Calculated properties

KAgH₂O₂ [Pma2] / SevenNet-0 (machine-learned potential) / bulk elastic modulus 25 GPa
Bi2SbS3 [P-3m1], at 0.5 GPa / LDA / a-axis lattice constant 4.379 Å / c-axis length 8.248 Å / density 7.709 g cm⁻³ / nearest-neighbor distance averaged over all atoms 2.869 Å / minimum distance from Sb to its nearest neighbors 2.852 Å / first-shell Sb bond distance (max.) 2.852 Å
hcp Zn, -2% uniaxial strain along [0001] / PET-OMat-S (machine-learned potential) / energy relative to the unstrained structure 0.234 meV per atom / uniaxial normal stress (compression negative) -0.201 GPa
ordered AlSb₀.₇₅As₀.₂₅ [P3m1] / PBE / softest optical mode frequency at q = 0 (negative if unstable) 41.82 cm^-1
Ag [R-3m], at 2 GPa / r2SCAN / volume change -1.794 %
Cr4AlN3 [P63/mmc] / PBEsol / volume 10 Å3/atom
mohite (Cu₂SnS₃) / PET-MAD-S 1.6 (machine-learned potential) / volume 20 Å3/atom; vs measured: volume = 20.11 Å³/atom (diffraction)
CoAg [Pm-3m] / r2SCAN / total magnetic moment per atom 1.0 μB per atom
SnMoS₄ (tin molybdenum sulfide) [P3m1], at 2 GPa / LDA / density of electronic states g(E) within roughly 0.2 eV on either side of the Fermi level 0.212 states/eV per atom
zinc-blende AlP [F-43m] / PBE (remark: without LO-TO splitting) / highest Γ-point phonon frequency 426 cm^-1; vs measured: zone-centre TO phonon = 439.4 cm⁻¹ (zincblende, single crystal)
Nb₂CoCuSn₂ intermetallic [P3m1], +3% uniaxial strain along [1-100] / RPBE / density of electronic states g(E) within roughly 0.2 eV on either side of the Fermi level 0.817 states/eV per atom
wurtzite ZnS [P6₃mc], +2.4% uniaxial strain along [11-20], other dimensions held / Stillinger-Weber (force field) (remark: without LO-TO splitting) / highest Γ-point phonon frequency 463 cm^-1; vs measured: unstrained ZnS (F-43m): highest zone-centre phonon = 277.5 cm⁻¹ (16 K, Raman scattering)
ordered InSe₀.₇₅S₀.₂₅ [P3m1] / PBE+D3(BJ) / nearest-neighbor distance averaged over all atoms 2.623 Å / a-axis lattice constant 3.983 Å / mean In-site bond distance (CN = 4) 2.663 Å
GePb3 [P2/m] / optB88-vdW / volume 29 Å3/atom
Li6CoCl8 [Fm-3m] / LDA / total magnetic moment per atom 0.2 μB per atom
HfWO5 [I4mm] / PBE / volume 20 Å3/atom